DFT results

1. PdTeCl2 (space group P-1, No. 2): HSE06 calculated Eg^dir 1.72 eV
2. In2Sb2C4N2H16Se7 (space group C2/c, No. 15): HSE06 calculated Eg^dir 3.07 eV
3. spinel Sc2ZnSe4: HSE06 calculated Eg^dir 0.99 eV; vs expt.: band gap = 1.35 eV (powder, diffuse reflectance)
4. AgCuZnSiTe4 (space group I-4): HSE06 calculated Eg^dir 0.95 eV, calculated Eg^SOC 0.72 eV
5. Ga2Mg3Se6 (space group C2, No. 5): HSE06 calculated Eg^dir 2.51 eV, calculated Eg^SOC 2.44 eV, mass density 3.97 g/cm^3, decomposition energy ΔEd (compound minus competing phases) 28 meV per atom
6. Mg2Cd2TeS3 (space group C2): HSEsol calculated Eg^dir 2.61 eV, calculated Eg^SOC 2.49 eV, mass density 4.03 g/cm^3, decomposition energy ΔEd (compound minus competing phases) 99 meV per atom
7. MgGa2Te4 (space group I-4): HSEsol calculated Eg^dir 2.43 eV, calculated Eg^SOC 1.83 eV, mass density 5.08 g/cm^3, decomposition energy ΔEd (compound minus competing phases) -8 meV per atom
8. Ba2Mg2Sb3 (space group C2/m): HSE06 calculated Eg^dir 0.78 eV
9. ordered Ga0.5Al0.5Sb (space group R3m, No. 160): HSE06 calculated Eg^dir 1.00 eV, calculated Eg^SOC 0.77 eV, mass density 4.85 g/cm^3, decomposition energy ΔEd (compound minus competing phases) 3 meV per atom
10. Ba4HfO6 (space group R-3c): HSE06 calculated Eg^dir 4.51 eV
11. orthorhombic ZnGeN2 (space group Pna21): HSE06 calculated Eg^dir 3.28 eV, mass density 6.06 g/cm^3, decomposition energy ΔEd (compound minus competing phases) -200 meV per atom; vs expt.: band gap = 3.4 eV (beta-NaFeO2-type orthorhombic, powder, UV-vis diffuse reflectance)
12. PdRb2Cl3F (space group Amm2, No. 38): HSE06 calculated Eg^dir 3.21 eV
13. ordered Sr0.8Ca0.2O (space group R-3m, No. 166): PBE0 calculated Eg^dir 5.72 eV, mass density 4.76 g/cm^3, decomposition energy ΔEd (compound minus competing phases) 17 meV per atom
14. ilmenite-type MnZnO3: HSE06 calculated Eg^dir 3.41 eV
15. BaBiBS4 (space group P-1): HSE06 calculated Eg^dir 2.89 eV, calculated Eg^SOC 2.44 eV; vs expt.: BaBiBS4 (C2/m): band gap = 2.34 eV (experimental value quoted from Geng et al.)
16. CuV2O6 (space group P-1): HSEsol calculated Eg^dir 3.76 eV, mass density 3.86 g/cm^3, decomposition energy ΔEd (compound minus competing phases) -8 meV per atom
17. BiAsTeSe2 (space group R3m): HSE06+D3 calculated Eg^dir 0.38 eV, mass density 7.36 g/cm^3, decomposition energy ΔEd (compound minus competing phases) 6 meV per atom
18. AlCdSbS (space group Pmn21, No. 31): HSE06 calculated Eg^dir 1.47 eV
19. AlHg2CuTe4 (space group Pmn21, No. 31): HSE06 calculated Eg^dir 1.01 eV
20. Bi2TeS2 (space group Pnma, No. 62): HSE06 calculated Eg^dir 1.80 eV
21. Ga2BaGeS6 (space group P1, No. 1): r²SCANh calculated Eg^dir 3.95 eV, calculated Eg^SOC 3.84 eV, mass density 3.82 g/cm^3, decomposition energy ΔEd (compound minus competing phases) -8 meV per atom; vs expt.: Ga2BaGeS6 (alloy, R3): band gap = 3.23 eV; Ga2BaGeS6 (trigonal, R3): band gap = 3.26 eV, density = 3.902 g/cm³ (X-ray density)
22. Ca4SbAsO (space group I4mm, No. 107): HSE06 calculated Eg^dir 2.05 eV, calculated Eg^SOC 1.66 eV
23. MnCs3F7 (space group P4/mbm, No. 127): HSE06 calculated Eg^dir 4.28 eV, mass density 4.31 g/cm^3, decomposition energy ΔEd (compound minus competing phases) 3 meV per atom
24. VCaO2 (space group R-3m, No. 166): r²SCAN+U calculated Eg^dir 2.58 eV